Calculated properties

compound; symmetry; case; measured; functional; remark; result
Mg15AuC24; Cm; -; -; rMS-RPBEl; -; "theoretical widest gap near the Fermi level 0.699 eV; theoretical gap between filled and empty levels 0.000 eV"
brownmillerite Ba2In2O5; -; Tl incorporated on the In sublattice (4-fold site), substituted fraction x = 1/8; Ba2In2O5 (Ima2): optical gap = 2.94 eV (at an unstated temperature, by diffuse reflectance spectroscopy, on a polycrystal); hybrid DFT (HSE06); -; "theoretical widest gap near the Fermi level 1.915 eV; theoretical gap between filled and empty levels 1.915 eV"
MgCdS2; P3m1; In incorporated on the Cd sublattice (site 2 of 3), substituted fraction x = 1/9; -; hybrid DFT (HSE06); -; "theoretical widest gap near the Fermi level 2.380 eV; theoretical gap between filled and empty levels 0.000 eV"
LiSeAsS; Pm; neutral antisite Se on the S sublattice, 48 atoms per supercell; -; DFT (r2SCAN); -; "theoretical widest gap near the Fermi level 0.416 eV; theoretical gap between filled and empty levels 0.416 eV"
ADP (H6PNO4); I-42d; Ge incorporated on the P sublattice, substituted fraction x = 1/4; undoped H6PNO4 (I-42d): optical gap = 6.8 eV (approximate one-photon absorption edge); DFT-PBEsol; doubtful: it relaxed to a cell whose proportions differ from the given one's by over 8%; "theoretical widest gap near the Fermi level 5.095 eV; theoretical gap between filled and empty levels 0.000 eV"
Mg2HgZn5S8; P3m1; neutral S vacancy (site 2 of 8), 64-atom cell; -; hybrid DFT (HSE06); -; "theoretical widest gap near the Fermi level 1.819 eV; theoretical gap between filled and empty levels 1.819 eV"
ZnGa2GeO6; P-3m1; neutral Ga-on-Zn antisite, 40-atom cell; -; hybrid DFT (HSE06); -; "theoretical widest gap near the Fermi level 2.557 eV; theoretical gap between filled and empty levels 0.000 eV"
CuBiSF2; Cmcm; -; -; r²SCAN+SOC; -; "theoretical widest gap near the Fermi level 1.584 eV; theoretical gap between filled and empty levels 1.584 eV"
In2Ga3Al2Sb7; Imm2; neutral vacant Ga site (site 1 of 3), 28 atoms per supercell; -; hybrid DFT (HSE06); doubtful; theoretical widest gap near the Fermi level 0.490 eV
scheelite CaWO4; -; Sn incorporated on the Ca sublattice, 12.5% Sn-doped; -; r²SCANh; -; "theoretical widest gap near the Fermi level 3.844 eV; theoretical gap between filled and empty levels 3.844 eV"
MgZn3Se4; P-43m; neutral vacant Mg site, 32 atoms per supercell; -; hybrid DFT (HSE06); -; "theoretical widest gap near the Fermi level 2.389 eV; theoretical gap between filled and empty levels 0.000 eV"
Hg3S2Se; Cm; neutral Hg vacancy (next to 2 S and 2 Se), 36-atom cell; -; hybrid DFT (HSE06); -; "theoretical widest gap near the Fermi level 0.509 eV; theoretical gap between filled and empty levels 0.000 eV"
Zn4SSe3; P-43m; -; -; hybrid DFT (HSE06); -; "theoretical widest gap near the Fermi level 2.503 eV; theoretical gap between filled and empty levels 2.503 eV"
InNbO4; P2/c; Ga incorporated on the Nb sublattice, substituted fraction x = 1/4; -; hybrid DFT (HSE06); -; "theoretical widest gap near the Fermi level 2.579 eV; theoretical gap between filled and empty levels 2.075 eV; net spin moment of the cell 2 μB; largest spin moment on one atom 0.841 μB"
BaTeS3; Pnma; Sr incorporated on the Ba sublattice, 25% Sr-doped; -; RS-DDH; -; "theoretical widest gap near the Fermi level 3.003 eV; theoretical gap between filled and empty levels 3.003 eV"
BaLa2ZnO5; I4/mcm; Au substituting for Zn, 1 in 4; BaLa2ZnO5 (I4/mcm): optical gap = 4.7 eV (roughly, from a Tauc plot for an indirect gap, at an unstated temperature, by diffuse reflectance, on a powder); HSEsol; -; "theoretical widest gap near the Fermi level 2.679 eV; theoretical gap between filled and empty levels 1.373 eV; net spin moment of the cell 1 μB; largest spin moment on one atom 0.358 μB"
CaGa4O7; C2/c; P substituting for Ga (site 2 of 2), 1 in 8; -; DFT-PBEsol; -; "theoretical widest gap near the Fermi level 1.919 eV; theoretical gap between filled and empty levels 1.919 eV"
In15NiSe16; P3m1; -; -; hybrid DFT (HSE06); doubtful: the run may have ended in a false, metastable or unconverged electronic or spin state; theoretical widest gap near the Fermi level 0.256 eV
Ti2Si3C5; I-4m2; Hf incorporated on the Ti sublattice, substituted fraction x = 1/10; -; r²SCAN+D3(BJ); doubtful: the cell isn't fully relaxed; "theoretical widest gap near the Fermi level 0.466 eV; theoretical gap between filled and empty levels 0.466 eV"
RbPb2Br5; Fmmm; Ga substituting for Pb, 1 in 8; undoped RbPb2Br5 (tetragonal layered, I4/mcm): optical gap = 3.51 eV (powder, optical absorption spectroscopy); B3PW91; doubtful; theoretical widest gap near the Fermi level 1.929 eV
RbKTeF6; P3; -; -; rSCAN; -; "theoretical widest gap near the Fermi level 5.236 eV; theoretical gap between filled and empty levels 5.236 eV"
CrGaB2O6; R-3; neutral vacant Ga site, 40 atoms per supercell; -; DFT-PBEsol; -; "theoretical widest gap near the Fermi level 1.126 eV; theoretical gap between filled and empty levels 0.033 eV"
Cd5ZnSe4Te2; P3m1; Cl substituting for Se (site 2 of 4), 1 in 16; -; r²SCAN+D3(BJ); -; "theoretical widest gap near the Fermi level 0.367 eV; theoretical gap between filled and empty levels 0.000 eV"
MgZn7S4Se4; P1; neutral vacant Se site (site 2 of 4), 32 atoms per supercell; -; r²SCAN+D3(BJ); -; "theoretical widest gap near the Fermi level 2.414 eV; theoretical gap between filled and empty levels 2.414 eV"
Ba2WO5; Pnma; Ru incorporated on the W sublattice, substituted fraction x = 1/4; undoped Ba2WO5 (Pnma): band gap = 3.9 eV (powder, UV-vis diffuse reflectance); hybrid DFT (HSE06); doubtful; theoretical widest gap near the Fermi level 1.790 eV
In5Al2NP6; P1; -; -; hybrid DFT (HSE06); -; "theoretical widest gap near the Fermi level 1.040 eV; theoretical gap between filled and empty levels 1.040 eV"
Cs2GeSe3; C2/m; neutral vacant Ge site, 36 atoms per supercell; -; DFT (r2SCAN); -; "theoretical widest gap near the Fermi level 1.655 eV; theoretical gap between filled and empty levels 1.655 eV"
K2Hg2SO3Cl4; P21/m; neutral S-on-Hg antisite (next to 2 Cl), 24-atom cell; -; DFT (LDA); doubtful: the moment doesn't fit the electron count, so bands are partly filled on this k-mesh; "theoretical widest gap near the Fermi level 0.537 eV; theoretical gap between filled and empty levels 0.000 eV"
Cd3HgSe2Te2; Pm; neutral antisite Hg on the Cd sublattice (site 3 of 3), 32 atoms per supercell; -; PBEsol0; -; "theoretical widest gap near the Fermi level 0.972 eV; theoretical gap between filled and empty levels 0.972 eV"
M'-type LuTaO4; -; Cr incorporated on the Lu sublattice, substituted fraction x = 1/4; -; DFT-PBEsol; -; "theoretical widest gap near the Fermi level 1.660 eV; theoretical gap between filled and empty levels 1.660 eV"
InAl3PAs3; P3m1; N incorporated on the P sublattice (next to 3 Al and 1 In), substituted fraction x = 1/6; -; r²SCAN+rVV10; -; "theoretical widest gap near the Fermi level 0.461 eV; theoretical gap between filled and empty levels 0.461 eV"
ZnSiO3; Pnc2; Ga incorporated on the Zn sublattice, substituted fraction x = 1/8; -; DFT (r2SCAN); -; "theoretical widest gap near the Fermi level 2.875 eV; theoretical gap between filled and empty levels 0.000 eV"